Simulation summary

Q: What does r²SCAN give for NiMn (Pmmn)?
A: The electronic density of states near the Fermi level (within about 0.4 eV) is 1.391 states/eV per atom and the highest Γ-point phonon frequency of the simulation cell is 319.4 cm⁻¹.

Task: estimate the TM result for Au2MgY (Fm-3m).
Answer: heat of formation -0.7 eV per atom

Q: What does rMS-RPBEl give for AsBrTe (P63mc) (remark: doubtful: it includes the strain energy of another functional's geometry)?
A: The heat of formation is -0.2 eV per atom.

Task: estimate the HSE12s+SOC result for S8Sn2TaZr (C2/m).
Answer: computed band gap 0.0 eV

Q: What does TM give for Hf2P3Si (P-4m2) (remark: doubtful: it includes the strain energy of another functional's geometry)?
A: The heat of formation is -1.0 eV per atom.

Q: What does GGA-PBEsol give for CuLu3Sb2Te2 (P-4m2) (remark: without LO-TO splitting)?
A: The top zone-centre optical mode is 171 cm⁻¹.

Q: What does MACE-MPA-0 (machine-learned potential) give for CHf3Ta (Pm-3m) (remark: without LO-TO splitting)?
A: The top zone-centre optical mode is 447 cm⁻¹.

Q: What does PET-OMat-S+D3(BJ) (machine-learned potential) give for Li3S2SbSe2 (Fmm2)?
A: The polycrystalline transverse sound velocity is 1.999 km/s and the θD^el is 236.5 K.

Q: What does HSE06+D3 give for SeOF2 (P21/m) (remark: doubtful: two programs disagree under rVV10)?
A: The a is 4.196 Å and the unit-cell parameter b is 7.598 Å.

Q: What does TASK give for AlCaCd3 (I4mm) (at 2 GPa)?
A: The electronic density of states near the Fermi level (within about 0.2 eV) is 0.400 states/eV per atom.

Q: What does r²SCAN give for Al3InSb4 (I-42m) (remark: without LO-TO splitting)?
A: The top zone-centre optical mode is 328 cm⁻¹.

Task: estimate the HSE06 result for NSSc2 (R3m).
Answer: heat of formation -2.0 eV per atom

Q: What does r²SCAN give for SrMgO2 (P4/nmm) (remark: doubtful)?
A: The hole effective mass (harmonic mean over directions) is 1.508 m0.

Task: estimate the r²SCAN+D3(BJ) result for AsGa2In4P3Sb2 (P1).
Answer: hole effective mass (harmonic mean over directions) 0.084 m0 and mixing energy relative to In2GaAs2Sb and In2GaP2Sb in the Cm structure -1.775 meV per atom

Q: What does r²SCAN+D3(BJ) give for PtSe3TaTe (Cm) (-3.6% biaxial strain in the (100) plane)?
A: The ΔE vs. the undeformed cell is 25.89 meV per atom and the mean in-plane normal stress in the tension-positive convention is -5.074 GPa.

Task: estimate the PET-OMAD-S (machine-learned potential) result for AlGa2In2P5 (I-4m2).
Answer: C44 46.26 GPa, Poisson's ratio νH in the Hill approximation 0.289, Vickers hardness (empirical model) 5.412 GPa, vL (polycrystal) 5.415 km/s, polycrystalline transverse sound velocity 2.948 km/s and θD^el 348.5 K

Task: estimate the SOGGA11 result for SrW2Si2C (P4/mmm).
Answer: electronic density of states near the Fermi level (within about 0.2 eV) 0.428 states/eV per atom, Voigt–Reuss–Hill shear modulus 100.7 GPa, VRH-averaged elastic modulus E 242.6 GPa, C11 362.7 GPa, C12 85.52 GPa and C13 54.47 GPa

Task: estimate the MACE-MPA-0 (machine-learned potential) result for AlHfY (P4/nmm).
Answer: heat of formation -0.3 eV per atom

Task: estimate the LDA result for BiO3Y (R-3).
Answer: computed band gap 2.4 eV
In the lab, BiO3Y (defective fluorite-type cubic, Fm-3m) shows a smallest direct gap of 3.6 eV (film, spectroscopic ellipsometry and optical transmission).

Q: What does HISS give for SiGe (R3m)?
A: The computed minimum vertical band gap is 1.807 eV.

Task: estimate the MS-PBEl result for Cl5Cs3Li2 (Imm2).
Answer: volume per atom 32 Å^3/atom

Task: estimate the optB88-vdW result for GeSi2Sn2 (R3m) (-2.4% uniaxial strain along [0001]).
Answer: volume per atom 27 Å^3/atom

Q: What does GGA-PBEsol give for MoCoRh5Al (Pmmm)?
A: The electronic density of states near the Fermi level (within about 0.2 eV) is 0.759 states/eV per atom, the Voigt–Reuss–Hill shear modulus is 142.3 GPa, the VRH-averaged elastic modulus E is 363.4 GPa, the Poisson's ratio νH in the Hill approximation is 0.277, the vL (polycrystal) is 6.494 km/s and the polycrystalline transverse sound velocity is 3.608 km/s.

Q: What does LDA give for GaHg2Y3 (P4/mmm)?
A: The heat of formation is -0.7 eV per atom.